Task: estimate the r2SCAN result for tetragonal intermetallic ZrPd2 (001) (space group I4/mmm).
Answer: vacuum work function 4.49 eV

Q: What does r2SCAN+rVV10 give for 1T-Nb2CS2 (space group P-3m1)?
A: The volume per atom is 16.1 Å3/atom.
Experimentally, it has a volume of 15.82 Å³/atom (diffraction).

Q: What does r2SCAN give for orthorhombic cesium tungstate (space group Pnma)?
A: The volume per atom is 23.5 Å3/atom.

Task: estimate the LDA result for tetragonal intermetallic ThCoGa3 (space group I4mm).
Answer: volume per atom 17.2 Å3/atom

Q: What does r2SCAN give for yttrium gallium garnet (Y3Ga5O12)?
A: The enthalpy of formation is -2.82 eV per atom.

Q: What does r2SCAN+rVV10 give for hexagonal intermetallic SrCu (0001) (space group P6_3/mmc)?
A: The surface formation energy is 0.38 J/m².

Task: estimate the r2SCAN result for antiperovskite MgNi3C (100).
Answer: surface formation energy 1.73 J/m²

Q: What does r2SCAN+rVV10 give for tetragonal intermetallic LuAu4 (space group I4/m)?
A: The density is 17.56 g/cm³, the ΔE vs. competing phases is -30 meV per atom, the cohesive energy is 4.59 eV per atom and the DOS(E_F) is 0.26 per eV per atom.